Computed values

## alpha-MgH2 (P4_2/mnm)
r2SCANh results
cell volume per atom: 10.0 Å³ per atom
experimental value: volume 10.27 Å³/atom (diffraction)

## D023 ZrAl3 (I4/mmm)
RPBE results
cell volume per atom: 17.8 Å³ per atom
experimental value: volume 17.28 Å³/atom (diffraction)

## orthorhombic LaNi12B6 (Cmc2_1)
PBE results
cell volume per atom: 10.4 Å³ per atom
experimental value: volume 10.37 Å³/atom (diffraction)

## CdI2-type TiTe2
LAK results
cell volume per atom: 30.7 Å³ per atom
experimental value: volume 26.76 Å³/atom (diffraction)

## Ni31Si12 (P321)
optB86b-vdW results
cell volume per atom: 10.8 Å³ per atom
experimental value: volume 11.01 Å³/atom (diffraction)

## triclinic CuSO4·5H2O (P-1)
r2SCAN+D3 results
cell volume per atom: 8.3 Å³ per atom
experimental value: volume 8.55 Å³/atom (295 K, diffraction)

## CaWO4 (I41/a)
PBE results
cell volume per atom: 13.5 Å³ per atom
experimental value: volume 13.02 Å³/atom (298 K, diffraction)

## melilite-type Ca2MgSi2O7
HSE06+D3 results
cell volume per atom: 12.4 Å³ per atom
experimental value: volume 12.82 Å³/atom (348 K, diffraction)

## defect chalcopyrite ZnGa2Se4 (I-4)
r2SCAN+D4 results
cell volume per atom: 23.8 Å³ per atom

## C15 ZrFe2 (Fd-3m)
rVV10 results
cell volume per atom: 14.6 Å³ per atom
experimental value: volume 14.83 Å³/atom (diffraction)

## Sr2YbNbO6 (P21/c)
PBE0 results
cell volume per atom: 13.8 Å³ per atom
experimental value: volume 13.83 Å³/atom (295 K, diffraction)

## body-centered cubic V
MS2 results
cell volume per atom: 13.2 Å³ per atom
experimental value: volume 13.73 Å³/atom (diffraction)